crystal	symmetry	functional	volume [Å³/atom]	experimental value
Li₂ZrS₃	#12	PBE	18	-
rubidium perchlorate	#216	PBE	23	RbClO4 (Pnma): volume = 16.82 Å³/atom (diffraction)
Li₂PtH₂	#71	r2SCAN	10	-
BiOI	P4/nmm	PBE	28	volume = 24.16 Å³/atom (diffraction)
Dy4Ir7Sn6	R-3m	r2SCAN	21	-
VSBr3	P2/c	r2SCAN+U+rVV10	27	-
Na₃AuF₄	#164	HSE06	14	-
Ca₂VO₃I	#11	r2SCAN	17	-
cesium selenide	#225	r2SCAN+rVV10	48	-
Ni₄P₇	#146	r2SCAN	14	-
K₂HgSiTe₄	#121	HSE06	34	-
Al₂SiS	#33	r2SCAN	22	-